Formula  Symmetry  System  Theory  Volume [Å³ per atom]  expt.
SrRhSn  #62  -  DFT (PBEsol)  23.0  -
Ga2PSe  #164  -  rev-vdW-DF2  23.0  -
Cu3VSe2S2  #35  -  DFT (r2SCAN)  20.6  -
CaTe3  #229  -  DFT (PBEsol)  31.8  -
Sr4SiAs4  P-43m  no spin  r2SCAN+rVV10  28.4  -
RbAuZn2  #166  -  DFT (r2SCAN)  27.2  -
ZrBeP  #194  -  DFT (r2SCAN)  13.7  -
Zn(ClO4)2  #14  -  r2SCAN+rVV10  12.7  -
CuGaCl4  #112  -  r2SCAN+rVV10  23.6  volume 24.90 Å³/atom (288 K, diffraction)
ZrCu4In  #216  -  DFT (r2SCAN)  14.6  -
Cs4(N3)3Br  #204  -  DFT (r2SCAN)  24.3  -
Tl8B2Se6BrCl  #156  -  DFT (r2SCAN)  31.8  -